First-principles data

Crystal; Space group; Case; Functional; Remark; Result; measured
Li3NiCoMnO6; C2; -; r2SCAN; with HSE06's ε∞; highest phonon at Γ with LO-TO splitting 704 cm⁻¹; -
chalcopyrite ZnGeP2; I-42d, tetragonal; -; RPBE; -; static dielectric constant 14.1; static permittivity 11.48 (chalcopyrite)
monoclinic Li2ZrO3; C2/c; -; vdW-DF-cx; -; "lattice constant a 5.340 Å; lattice constant b 9.061 Å; lattice constant c 5.370 Å; cell angle β 111.36 degrees"; a = 5.427, b = 9.031, c = 5.423 Å (powder X-ray diffraction, on the paper's own axes)
K2SO4; Pnma; -; vdW-DF3-opt2; -; formation energy -2.01 eV per atom; formation enthalpy -1437.8 kJ/mol (arcanite, 298 K)
FeGe(OH)6; P1; -; PBE+U; -; volume 7.9 Å³ per atom; -
wolframite InTaO4; -; r2SCAN-optimized structure; r2SCAN with spin-orbit coupling; -; calculated band gap 4.25 eV; -
Be; P63/mmc; -; BLYP; -; "lattice constant a 2.268 Å; lattice constant c 3.558 Å"; a = 2.286, c = 3.583 Å (hcp, 291 K)
mullite-type Bi2Ga4O9; -; -; BLYP; -; "elastic constant C33 181 GPa; elastic constant C44 55.1 GPa; elastic constant C66 64.0 GPa"; -
K1 S4 Si1 Yb1; P2_1, monoclinic; -; r2SCAN0; in its own antiferromagnetic order; magnetic moment 0.00 μB per atom; -
dwornikite (NiSO4·H2O); -; -; r2SCAN+U; -; "lattice constant a 6.762 Å; lattice constant b 7.693 Å; lattice constant c 7.409 Å; cell angle β 116.82 degrees"; a = 6.829, b = 7.605, c = 7.463 Å (monoclinic kieserite type (alpha), single crystal, 293 K, C2/c setting, single-crystal XRD, on the paper's own axes)
Bi1 Te2 Tl1; R-3m, rhombohedral; -; r2SCAN0; -; calculated least direct gap 1.48 eV; -
C2 Ge1 Ti3; P6_3/mmc, hexagonal; -; LAK; -; "lattice constant a 3.110 Å; lattice constant c 17.933 Å"; a = 3.07, c = 17.76 Å